Calculated properties

Formula, Symmetry, Case, Functional, Remark, Result, measured
BST50, Fm-3m, -, r²SCAN, -, computed band gap 2.36 eV, "Ba0.5Sr0.5TiO3 (alloy, Pm-3m): optical gap = 3.05 eV (film, spin-coated at 5500 rpm on Si(100), annealed 850 C, reflectance Tauc plot)"
Li2ZrTeO6, R3, "+1.6% biaxial strain in the (0001) plane, other dimensions held", PBE, -, lowest zone-center optical phonon frequency (negative if imaginary) 131.3 cm^-1; mean clamped-ion dielectric constant 4.397; zero-frequency electronic refractive index (directional average) 2.097; extraordinary minus ordinary refractive index 0.047, -
V6GaSi, Pm-3, -4.5% biaxial strain in the (001) plane, LDA, -, density of electronic states g(E) within roughly 0.2 eV on either side of the Fermi level 1.157 states/eV per atom, -
rock-salt lead selenide, -, -, PBE, -, computed band gap 0.44 eV, "band gap = 0.27 eV (cubic, 300 K)"
fluorite-type lead fluoride, -, -1.5% isotropic strain within the (111) plane, LDA, -, volume per atom 16.0 Å³ per atom, unstrained PbF2 (Fm-3m): volume = 17.38 Å³/atom (diffraction)
Li2SbNbS6, R3, -, SevenNet-l3i5 (machine-learned potential), -, C11 55.68 GPa; C12 26.21 GPa; C13 23.47 GPa; C33 52.11 GPa; C44 0.65 GPa, -
HgZn4S3Se2, R3m, -, PET-MAD-S 1.6+D3(BJ) (machine-learned potential), -, bulk modulus 67 GPa, -
YbZnS2, R-3m, at 4 GPa, PBE, 4f levels left out, computed minimum vertical band gap 2.683 eV, -